Relaxed structures from a DFT study of Co on Sb's site in Sb2Te3 (R-3m)

They can include metastable forms and reference structures, such as a clean host or a free molecule. Learned potentials proposed many of the starting structures, and made any amorphous part.

A periodic cell (CoSb19Te30, charge -1, net moment 3 μB), relaxed in DD-RSH-CAM:
50
Lattice="10.7161 -3.7122 0 -4.2864 2.4748 -10.3073 0 14.8487 0" pbc="T T T"
Te 0.06 2.44 -10.259
Te 4.216 2.443 -10.25
Te -2.148 6.198 -10.288
Te 2.151 6.18 -10.299
Te 6.428 6.188 -10.295
Te -0.002 9.896 -10.305
Te 2.15 13.686 -10.287
Co 2.126 1.216 -8.42
Sb 0.035 12.413 -8.362
Sb 4.278 12.396 -8.359
Sb -2.092 16.073 -8.354
Sb 6.373 1.224 -8.314
Sb 0.003 4.9 -8.305
Sb 4.257 4.914 -8.311
Sb -2.145 8.668 -8.293
Sb 2.145 8.653 -8.318
Sb 6.445 8.676 -8.314
Te 4.164 0.059 -6.795
Te 2.115 3.554 -6.811
Te 0.067 14.887 -6.802
Te 2.122 11.175 -6.65
Te 6.407 11.161 -6.666
Te -2.165 3.705 -6.626
Te 6.405 3.717 -6.616
Te -0.015 7.434 -6.623
Te 4.256 7.43 -6.642
Te -2.152 11.184 -6.631
Te 6.445 -1.231 -3.724
Te 8.595 2.452 -3.654
Te 6.447 6.165 -3.663
Te 0.021 9.879 -3.678
Te 4.295 9.894 -3.683
Te 8.602 9.916 -3.689
Te 2.163 13.62 -3.678
Te 0.037 2.496 -3.633
Te 4.325 2.483 -3.639
Te 2.15 6.168 -3.618
Sb 8.597 -2.462 -1.987
Sb 6.44 1.242 -1.985
Sb 2.125 8.657 -1.955
Sb 6.441 8.68 -1.983
Sb -0.002 12.378 -2
Sb 4.301 12.386 -2.024
Sb 2.17 1.251 -1.94
Sb -0.019 4.96 -1.898
Sb 4.275 4.972 -1.922
Sb 8.561 4.961 -1.95
Te -0.002 0.012 -0.03
Te 8.564 7.421 -0.017
Te 2.134 11.15 -0.012

A periodic cell (CoSb19Te30, charge -2, net moment 2 μB), relaxed in DD-RSH-CAM with forces of up to 0.12 eV/Å left:
50
Lattice="10.7161 -3.7122 0 -4.2864 2.4748 -10.3073 0 14.8487 0" pbc="T T T"
Te 0.058 2.445 -10.278
Te 4.213 2.434 -10.257
Te -2.148 6.2 -10.297
Te 2.15 6.183 -10.3
Te 6.426 6.192 -10.304
Co 2.142 1.221 -8.372
Sb 0.032 12.442 -8.354
Sb 6.364 1.205 -8.301
Sb 0.035 4.886 -8.297
Sb 4.226 4.897 -8.303
Sb -2.154 8.665 -8.305
Sb 2.142 8.657 -8.325
Sb 6.442 8.677 -8.326
Sb 4.289 12.429 -8.34
Sb -2.068 16.057 -8.341
Te 4.165 0.061 -6.799
Te 2.114 3.537 -6.82
Te 0.082 14.895 -6.816
Te 4.248 7.433 -6.654
Te 2.124 11.192 -6.652
Te 6.409 11.155 -6.667
Te -2.144 3.698 -6.632
Te 6.394 3.71 -6.618
Te -0.021 7.439 -6.63
Te -2.163 11.18 -6.641
Te 6.446 -1.237 -3.719
Te 8.6 2.449 -3.659
Te 6.442 6.174 -3.663
Te 0.015 9.88 -3.682
Te 4.302 9.899 -3.678
Te 8.599 9.916 -3.693
Te 2.167 13.634 -3.678
Te 0.043 2.499 -3.628
Te 4.324 2.468 -3.639
Te 2.138 6.158 -3.62
Sb 8.613 -2.46 -1.986
Sb 6.455 1.239 -1.988
Sb 8.539 4.968 -1.963
Sb 2.112 8.635 -1.954
Sb -0.005 12.389 -2.011
Sb 4.303 12.385 -2.021
Sb 2.209 1.236 -1.897
Sb -0.048 4.918 -1.872
Sb 4.268 4.98 -1.938
Sb 6.433 8.736 -1.943
Te -0.001 0.011 -0.035
Te 4.282 7.422 -0.007
Te 8.564 7.423 -0.025
Te 2.133 11.149 -0.016
Te 6.438 11.209 0

A periodic cell (CoSb19Te30, net moment 2 μB), relaxed in DD-RSH-CAM:
50
Lattice="10.7161 -3.7122 0 -4.2864 2.4748 -10.3073 0 14.8487 0" pbc="T T T"
Te -2.141 6.201 -10.303
Te 0.089 2.406 -10.228
Te 4.205 2.431 -10.226
Co 2.125 1.25 -8.48
Sb 4.278 12.409 -8.36
Sb 6.359 1.222 -8.322
Sb 0.007 4.893 -8.28
Sb 4.239 4.916 -8.268
Sb -2.157 8.656 -8.3
Sb 2.133 8.659 -8.305
Sb 6.433 8.695 -8.289
Sb 0.012 12.412 -8.332
Sb -2.084 16.08 -8.336
Te 4.145 0.07 -6.801
Te 2.112 3.579 -6.761
Te 0.099 14.894 -6.791
Te -2.154 3.695 -6.599
Te 6.403 3.72 -6.592
Te -0.026 7.439 -6.607
Te 4.25 7.442 -6.606
Te -2.157 11.179 -6.608
Te 2.125 11.182 -6.636
Te 6.403 11.158 -6.634
Te 6.445 -1.243 -3.742
Te 8.599 2.441 -3.666
Te 4.321 2.476 -3.663
Te 6.441 6.147 -3.691
Te 0.02 9.876 -3.676
Te 4.291 9.888 -3.703
Te 8.609 9.901 -3.711
Te 2.171 13.617 -3.699
Te 0.045 2.495 -3.639
Te 2.142 6.188 -3.62
Sb 8.59 -2.474 -1.992
Sb 6.438 1.246 -2.014
Sb 2.162 1.259 -1.984
Sb 8.555 4.956 -1.967
Sb 6.449 8.676 -2.004
Sb 0.003 12.375 -2.003
Sb 4.308 12.379 -2.044
Sb 0.007 4.982 -1.899
Sb 4.289 4.973 -1.922
Sb 2.13 8.666 -1.939
Te 0.003 0.02 -0.029
Te 6.433 3.697 -0.003
Te 10.713 3.721 -0.001
Te 4.291 7.414 -0.004
Te 8.564 7.419 -0.03
Te 2.136 11.155 -0.006
Te 6.446 11.18 -0.015

A periodic cell (CoSb19Te30, charge -1, net moment 1 μB), relaxed in DD-RSH-CAM with forces of up to 0.13 eV/Å left:
50
Lattice="10.7161 -3.7122 0 -4.2864 2.4748 -10.3073 0 14.8487 0" pbc="T T T"
Te 0.089 2.423 -10.251
Te 4.217 2.428 -10.269
Sb -2.194 8.655 -8.353
Sb 2.109 8.664 -8.36
Sb 6.383 1.197 -8.268
Co 2.131 1.272 -8.321
Sb 0.02 4.9 -8.29
Sb 4.215 4.916 -8.303
Sb 6.409 8.666 -8.34
Sb 0.004 12.429 -8.316
Sb 4.292 12.418 -8.314
Sb -2.065 16.052 -8.332
Te 4.175 0.061 -6.785
Te 2.113 3.574 -6.798
Te 0.107 14.887 -6.794
Te 4.232 7.428 -6.656
Te -2.147 3.697 -6.593
Te 6.389 3.728 -6.602
Te -0.03 7.454 -6.647
Te 6.422 11.135 -6.649
Te -2.177 11.166 -6.645
Te 2.12 11.179 -6.638
Te 6.459 -1.253 -3.733
Te 8.587 2.427 -3.691
Te 4.321 2.46 -3.676
Te 2.131 6.181 -3.664
Te 6.425 6.183 -3.71
Te 0.019 9.891 -3.716
Te 4.305 9.915 -3.69
Te 8.612 9.91 -3.713
Te 2.186 13.626 -3.686
Te 0.053 2.477 -3.627
Sb 8.615 -2.46 -1.989
Sb 6.447 1.229 -2.013
Sb 4.262 4.985 -1.983
Sb 8.523 4.979 -2.044
Sb 2.107 8.625 -1.991
Sb 0.009 12.394 -2.005
Sb 4.321 12.385 -2.01
Sb 2.237 1.225 -1.901
Sb -0.058 4.9 -1.874
Sb 6.456 8.772 -1.942
Te 0.018 0.01 -0.025
Te 2.142 3.73 -0.018
Te 6.425 3.71 -0.015
Te -0.008 7.437 -0.024
Te 4.28 7.416 -0.029
Te 8.568 7.422 -0.049
Te 2.141 11.153 -0.013
Te 6.454 11.195 -0.008
